DFT results

Experiment gives CaMoO4 (I41/a) a band gap of 4.76 eV (single crystal, optical absorption edge).
Q: What does HSE give for scheelite-type CaMoO4 [I41/a]?
A: The computed least direct gap is 4.88 eV.

Q: What does HSE give for Ba(SCN)2 [C2/c]?
A: The computed least direct gap is 5.17 eV, the computed band gap with spin-orbit coupling is 5.13 eV, the density is 2.68 g/cm³ and the energy above competing phases is 186 meV/atom.

Task: estimate the HSE result for La3SbO3 [C2/m].
Answer: computed least direct gap 1.43 eV and computed band gap with spin-orbit coupling 1.26 eV

Q: What does HSE give for Li2B2Se5 [C2/c]?
A: The computed least direct gap is 2.70 eV and the computed band gap with spin-orbit coupling is 2.46 eV.

Experiment gives Sn2S3 (Pnma) a band gap of 1.1 eV (single crystal, XPS and inverse photoemission) and a density of 4.806 g/cm³ (ottemannite, calculated from X-ray cell).
Q: What does HSE06+D3 give for ottemannite Sn2S3 [Pnma]?
A: The computed least direct gap is 1.11 eV, the computed band gap with spin-orbit coupling is 1.05 eV, the density is 4.97 g/cm³ and the energy above competing phases is 2 meV/atom.

Q: What does HSE give for Mg3MoO6 [R-3]?
A: The computed least direct gap is 3.96 eV.

Task: estimate the HSE result for Sb(N3)3 [R-3].
Answer: computed least direct gap 3.66 eV and computed band gap with spin-orbit coupling 3.44 eV

Q: What does HSE give for BaYCuS3 [Cmcm]?
A: The computed least direct gap is 2.36 eV and the computed band gap with spin-orbit coupling is 2.08 eV.

Q: What does HSE give for BaZn(CO3)2 [R-3]?
A: The computed least direct gap is 5.86 eV and the computed band gap with spin-orbit coupling is 5.86 eV.

Q: What does r2SCAN0 give for SrZr7SbO16 [P1]?
A: The computed least direct gap is 3.51 eV, the density is 5.74 g/cm³ and the energy above competing phases is 107 meV/atom.

Q: What does HSE give for Ag2Ga2Te3Se [C2]?
A: The computed least direct gap is 1.26 eV and the computed band gap with spin-orbit coupling is 1.08 eV.

Task: estimate the HSE result for Tl2HfS3 [P21/m].
Answer: computed least direct gap 1.92 eV, computed band gap with spin-orbit coupling 1.48 eV, density 7.06 g/cm³ and energy above competing phases -10 meV/atom